Calculated properties

With MACE-MPA-0 (machine-learned potential), we obtain for rhombohedral ordered Ba1.5Sr1.5SnO in R-3m a G_VRH of 30.92 GPa, a Young's modulus (Voigt–Reuss–Hill average) of 75.49 GPa, a stiffness matrix element C11 of 86.21 GPa, a stiffness matrix element C12 of 23.87 GPa, a stiffness matrix element C13 of 23.54 GPa and a stiffness matrix element C33 of 91.31 GPa.
Calculations on trigonal BaFeO6I in P312 with PET-OMat-S+D3(BJ) (machine-learned potential) (remark: not the ground state) yield a G_VRH of 38.04 GPa, a Young's modulus (Voigt–Reuss–Hill average) of 99.44 GPa, a stiffness matrix element C11 of 167.8 GPa, a stiffness matrix element C12 of 76.80 GPa, a stiffness matrix element C13 of 50.60 GPa and a stiffness matrix element C33 of 109.4 GPa.
Calculations on monoclinic Co2Cu2Ni in C2/m with PET-OMat-S (machine-learned potential) yield a G_VRH of 71.12 GPa, a Young's modulus (Voigt–Reuss–Hill average) of 187.6 GPa, a maximum zone-centre vibrational frequency of the computational cell of 265.6 cm^-1, a mixing energy relative to Co4Ni and Cu4Ni in the I4/m structure of 98.45 meV atom⁻¹, a ν_VRH of 0.319 and a polycrystalline longitudinal elastic wave velocity v_l of 5.449 km/s.
With PET-OMat-S (machine-learned potential), we obtain for rhombohedral Co5Te6 in R-3 a G_VRH of 43.24 GPa, a Young's modulus (Voigt–Reuss–Hill average) of 111.2 GPa, a stiffness matrix element C11 of 146.8 GPa, a stiffness matrix element C12 of 58.03 GPa, a stiffness matrix element C13 of 60.09 GPa and a stiffness matrix element C33 of 128.5 GPa.
With PET-OMat-S (machine-learned potential), we obtain for tetragonal Ba4CuZn in P4/mmm a G_VRH of 8.83 GPa, a Young's modulus (Voigt–Reuss–Hill average) of 21.98 GPa, a stiffness matrix element C11 of 32.78 GPa, a stiffness matrix element C12 of 7.85 GPa, a stiffness matrix element C13 of 6.18 GPa and a stiffness matrix element C33 of 24.88 GPa.
Calculations on rhombohedral Sr2BiSbO6 in R3 with MACE-MPA-0+D3(BJ) (machine-learned potential) yield a G_VRH of 40.09 GPa, a Young's modulus (Voigt–Reuss–Hill average) of 105.6 GPa, a stiffness matrix element C11 of 178.0 GPa, a stiffness matrix element C12 of 110.3 GPa, a stiffness matrix element C13 of 55.21 GPa and a stiffness matrix element C33 of 116.5 GPa.
With PET-MAD-S 1.6 (machine-learned potential), we obtain for triclinic Ca4Mg6Zn3In in P1 a G_VRH of 18.21 GPa, a Young's modulus (Voigt–Reuss–Hill average) of 46.20 GPa, a maximum zone-centre vibrational frequency of the computational cell of 265.0 cm^-1, a mixing energy relative to Ca2Mg3Zn2 and Ca2Mg3In2 in the C2/m structure of 6.073 meV atom⁻¹, a ν_VRH of 0.268 and a polycrystalline longitudinal elastic wave velocity v_l of 4.434 km/s.
Calculations on orthorhombic HgSe in Cmc2_1 with GGA-PBEsol yield a G_VRH of 13.98 GPa, a Young's modulus (Voigt–Reuss–Hill average) of 38.44 GPa, a ν_VRH of 0.375, a polycrystalline longitudinal elastic wave velocity v_l of 2.945 km/s, a transverse elastic wave velocity in the polycrystal of 1.319 km/s and a θ_D from elastic constants of 144.4 K. When HgSe (F-43m) is measured, the shear modulus is 14.8 GPa (isotropic average of measured elastic constants) and the Poisson's ratio is 0.361 (isotropic average of measured elastic constants). When HgSe (zincblende, F-43m) is measured, the Debye temperature is 151 K (from elastic constants, low-temperature limit).
With EAM (force field), we obtain for rhombohedral FePt3Ni3 in R3m a G_VRH of 55.69 GPa, a Young's modulus (Voigt–Reuss–Hill average) of 151.8 GPa, a stiffness matrix element C11 of 280.7 GPa, a stiffness matrix element C12 of 154.4 GPa, a stiffness matrix element C13 of 127.2 GPa and a stiffness matrix element C33 of 279.2 GPa.
With PET-OMat-S (machine-learned potential), we obtain for monoclinic ordered Na2AlScTe2.5Se1.5 in Cm a G_VRH of 19.28 GPa, a Young's modulus (Voigt–Reuss–Hill average) of 48.63 GPa, a maximum zone-centre vibrational frequency of the computational cell of 298.6 cm^-1, a mixing energy relative to Na2AlScTe4 and Na2AlScSe4 in the P2/m structure of 17.48 meV atom⁻¹, a ν_VRH of 0.261 and a polycrystalline longitudinal elastic wave velocity v_l of 3.710 km/s.
With SevenNet-l3i5+D3(BJ) (machine-learned potential), we obtain for Y2NBr3 in C2/m a G_VRH of 13.78 GPa, a Young's modulus (Voigt–Reuss–Hill average) of 34.35 GPa, a maximum zone-centre vibrational frequency of the computational cell of 557.9 cm^-1, a ν_VRH of 0.246, a polycrystalline longitudinal elastic wave velocity v_l of 2.956 km/s and a transverse elastic wave velocity in the polycrystal of 1.715 km/s.
With MACE-MPA-0 (machine-learned potential), we obtain for cubic Hf12CoPt3 in Fm-3 a G_VRH of 14.93 GPa, a Young's modulus (Voigt–Reuss–Hill average) of 43.12 GPa, a maximum zone-centre vibrational frequency of the computational cell of 145.3 cm^-1, a mixing energy relative to Hf3Pt and Hf3Co in the Pm-3n structure of -7.627 meV atom⁻¹ and a ν_VRH of 0.444.
Calculations on tetragonal Sc5ZrAu4 in P4/mmm with SevenNet-l3i5 (machine-learned potential) yield a G_VRH of 22.84 GPa, a Young's modulus (Voigt–Reuss–Hill average) of 63.40 GPa, a stiffness matrix element C11 of 118.8 GPa, a stiffness matrix element C12 of 77.58 GPa, a stiffness matrix element C13 of 84.21 GPa and a stiffness matrix element C33 of 118.8 GPa.
With HISS, we obtain for half-Heusler TiNiGe in F-43m a G_VRH of 100.3 GPa, a Young's modulus (Voigt–Reuss–Hill average) of 252.6 GPa, a stiffness matrix element C11 of 284.7 GPa, a stiffness matrix element C12 of 120.6 GPa, a stiffness matrix element C44 of 114.7 GPa and a ν_VRH of 0.260.
With DFT-LDA, we obtain for cubic BeZn3S4 in P-43m a G_VRH of 43.29 GPa, a Young's modulus (Voigt–Reuss–Hill average) of 112.1 GPa, a stiffness matrix element C11 of 127.8 GPa, a stiffness matrix element C12 of 72.49 GPa, a stiffness matrix element C44 of 58.48 GPa and a maximum zone-centre vibrational frequency of the computational cell of 524.0 cm^-1.
Calculations on monoclinic GaSi3C3N in Pm with GGA-PBEsol yield a G_VRH of 162.5 GPa, a Young's modulus (Voigt–Reuss–Hill average) of 389.4 GPa, a ν_VRH of 0.198, a Vickers hardness (empirical model) of 24.54 GPa, a polycrystalline longitudinal elastic wave velocity v_l of 10.35 km/s and a transverse elastic wave velocity in the polycrystal of 6.354 km/s.